First-principles data

## rock-salt calcium telluride
DFT-PBEsol results
unit-cell parameter a: 6.292 angstrom
ρ_calc: 4.472 g/cc
average nearest-neighbor distance: 3.146 angstrom
smallest separation between any calcium atom and another atom: 3.146 angstrom
experiment: a = 6.345 Å (rocksalt), density = 4.33 g/cm³ (B1)

## 1T-titanium diselenide (space group P3̄m1), external pressure of 1.5 GPa
PBE+D3(BJ) results
unit-cell parameter a: 3.454 angstrom
c: 5.766 angstrom
ρ_calc: 5.736 g/cc
average nearest-neighbor distance: 2.531 angstrom
minimum distance from Ti to its nearest neighbors: 2.531 angstrom
longest Ti bond length in the first coordination shell: 2.531 angstrom
experiment: TiSe2 (1T high-temperature phase, P-3m1) at ambient pressure: a = 3.539, c = 6.008 Å (single crystal, 300 K, synchrotron single-crystal XRD); TiSe2 (hexagonal, P-3m1) at ambient pressure: density = 5.26 g/cm³

## rhombohedral Li₄AuCuSb₂ (space group R3m)
DFT-PBEsol results
unit-cell parameter a: 4.513 angstrom
c: 22.08 angstrom
ρ_calc: 6.802 g/cc
average nearest-neighbor distance: 2.715 angstrom
minimum distance from Li to its nearest neighbors: 2.704 angstrom
longest Li bond length in the first coordination shell: 3.249 angstrom

## monoclinic Ti₃TaSi₈ (space group Cm), uniaxially strained by +3.6% along [010]
DFT-PBEsol results
unit-cell parameter a: 6.953 angstrom
unit-cell parameter b: 7.413 angstrom
c: 6.888 angstrom
ρ_calc: 5.310 g/cc
average nearest-neighbor distance: 2.519 angstrom
minimum distance from Ta to its nearest neighbors: 2.617 angstrom

## cubic Sn₃PbSe₄ (space group Pm3̄m)
DFT-PBEsol results
unit-cell parameter a: 5.985 angstrom
ρ_calc: 6.811 g/cc
average nearest-neighbor distance: 2.992 angstrom

## monoclinic WVSn₂S₈ (space group C2/m), uniaxially strained by +0.75% along [010]
DFT-PBEsol results
unit-cell parameter a: 12.26 angstrom
unit-cell parameter b: 7.646 angstrom
c: 6.519 angstrom
ρ_calc: 4.631 g/cc
average nearest-neighbor distance: 2.395 angstrom
minimum distance from Sn to its nearest neighbors: 2.601 angstrom

## hexagonal MnNBr (space group P6̄m2), external pressure of 4 GPa
rVV10 results
remark: not the ground state
unit-cell parameter a: 3.475 angstrom
c: 9.928 angstrom
ρ_calc: 4.763 g/cc
average nearest-neighbor distance: 2.109 angstrom
minimum distance from Mn to its nearest neighbors: 2.110 angstrom
longest Mn bond length in the first coordination shell: 2.645 angstrom

## NaLiAu2Ge2 (space group Imm2), +1.6% biaxial strain in the (100) plane
DFT-r2SCAN results
unit-cell parameter a: 4.242 angstrom
unit-cell parameter b: 7.042 angstrom
c: 7.717 angstrom
ρ_calc: 8.198 g/cc
average nearest-neighbor distance: 2.685 angstrom
minimum distance from Li to its nearest neighbors: 2.984 angstrom

## tetragonal Fe₃PtNi (space group P4mm)
DFT-PBEsol results
unit-cell parameter a: 2.651 angstrom
c: 17.06 angstrom
ρ_calc: 11.67 g/cc
average nearest-neighbor distance: 2.510 angstrom

## Mo3Sb7 (space group Im-3m), at 3 GPa
DFT-PBE results
unit-cell parameter a: 9.581 angstrom
ρ_calc: 8.610 g/cc
average nearest-neighbor distance: 2.803 angstrom
minimum distance from Mo to its nearest neighbors: 2.791 angstrom
longest Mo bond length in the first coordination shell: 3.019 angstrom
ΔV/V0: -2.594 %
experiment: Mo3Sb7 (Ir3Ge7 type, Im-3m) at ambient pressure: a = 9.591 Å

## monoclinic Zr₄Fe₂In₅ (space group P2/m)
DFT-PBE results
unit-cell parameter a: 7.581 angstrom
unit-cell parameter b: 3.300 angstrom
c: 9.131 angstrom
lattice angle β of the conventional cell: 94.70 degrees

## orthorhombic SnPb₂SiGe₄ (space group Amm2), biaxial ε∥ = -1.5%, (010) plane
DFT-r2SCAN results
unit-cell parameter a: 4.222 angstrom
unit-cell parameter b: 8.649 angstrom
c: 12.09 angstrom
ρ_calc: 6.410 g/cc
average nearest-neighbor distance: 2.543 angstrom
minimum distance from Sn to its nearest neighbors: 2.590 angstrom

## cubic Ba₂ZrTiO₆ (space group Fm3̄m)
DFT-PBE results
unit-cell parameter a: 8.242 angstrom
ρ_calc: 6.048 g/cc
average nearest-neighbor distance: 2.197 angstrom

## monoclinic Sc₂GaAl₃N₆ (space group Cm), biaxial ε∥ = -1%, (100) plane
DFT-PBE results
unit-cell parameter a: 9.541 angstrom
unit-cell parameter b: 4.285 angstrom
c: 5.954 angstrom
ρ_calc: 4.649 g/cc
average nearest-neighbor distance: 2.059 angstrom
minimum distance from Al to its nearest neighbors: 1.995 angstrom

## InAl3As4 (space group P2/m), at 7.5 GPa
DFT-r2SCAN results
unit-cell parameter a: 6.038 angstrom
unit-cell parameter b: 3.699 angstrom
c: 6.471 angstrom
ρ_calc: 5.693 g/cc
average nearest-neighbor distance: 2.565 angstrom
minimum distance from As to its nearest neighbors: 2.506 angstrom

## Sr2SnS4 (space group Ama2), -2.4% biaxial strain in the (010) plane
DFT-PBEsol results
unit-cell parameter a: 9.708 angstrom
unit-cell parameter b: 10.47 angstrom
c: 7.036 angstrom
ρ_calc: 3.923 g/cc
average nearest-neighbor distance: 2.521 angstrom
minimum distance from S to its nearest neighbors: 2.385 angstrom
experiment: Sr2SnS4 (Ama2): a = 9.977, b = 10.311, c = 7.243 Å (powder X-ray diffraction, on the paper's own axes); unstrained Sr2SnS4 (orthorhombic): density = 3.76 g/cm³ (X-ray density)

## trigonal ordered PbGe₀.₅Sn₀.₅ (space group P3m1), external pressure of 4 GPa
DFT-PBE results
unit-cell parameter a: 4.511 angstrom
c: 7.554 angstrom
ρ_calc: 7.556 g/cc
average nearest-neighbor distance: 2.709 angstrom

## hexagonal iron germanide (space group P6/mmm), nonmagnetic calculation
DFT-PBE results
unit-cell parameter a: 4.994 angstrom
c: 3.920 angstrom
ρ_calc: 7.559 g/cc
average nearest-neighbor distance: 2.444 angstrom
experiment: FeGe (P6/mmm): a = 5.002, c = 4.055 Å

## Sr2CaWO6 (space group Fm-3m), at 4 GPa
DFT-PBEsol results
unit-cell parameter a: 8.140 angstrom
ρ_calc: 6.098 g/cc
average nearest-neighbor distance: 2.122 angstrom
minimum distance from Sr to its nearest neighbors: 2.881 angstrom
longest Sr bond length in the first coordination shell: 2.881 angstrom
ΔV/V0: -2.862 %

## TiNb4VN6 (space group P3m1)
DFT-PBEsol results
unit-cell parameter a: 3.035 angstrom
c: 15.00 angstrom
ρ_calc: 7.697 g/cc
average nearest-neighbor distance: 2.135 angstrom

## tetragonal TiNbO₄ (space group I4̄m2), uniaxially strained by -0.8% along [110]
DFT-r2SCAN results
unit-cell parameter a: 3.899 angstrom
c: 9.782 angstrom
ρ_calc: 4.574 g/cc
average nearest-neighbor distance: 1.995 angstrom
minimum distance from Ti to its nearest neighbors: 1.997 angstrom
longest Ti bond length in the first coordination shell: 2.033 angstrom

## rhombohedral CrVO₃ (space group R3c)
PBE+U results
unit-cell parameter a: 5.099 angstrom
c: 13.97 angstrom

## monoclinic Pt₄SSe₄Te₃ (space group Cm), biaxial ε∥ = +3.6%, (001) plane
r²SCAN+D3(BJ) results
unit-cell parameter a: 22.81 angstrom
unit-cell parameter b: 3.968 angstrom
c: 6.486 angstrom
ρ_calc: 8.883 g/cc
average nearest-neighbor distance: 2.537 angstrom
minimum distance from Pt to its nearest neighbors: 2.424 angstrom

## trigonal Sn₂Ge₅Si₅ (space group P3m1), uniaxially strained by +1% along [112̄0]
DFT-PBE results
unit-cell parameter a: 4.095 angstrom
c: 20.04 angstrom
ρ_calc: 4.201 g/cc
average nearest-neighbor distance: 2.467 angstrom
minimum distance from Si to its nearest neighbors: 2.353 angstrom
longest Si bond length in the first coordination shell: 2.623 angstrom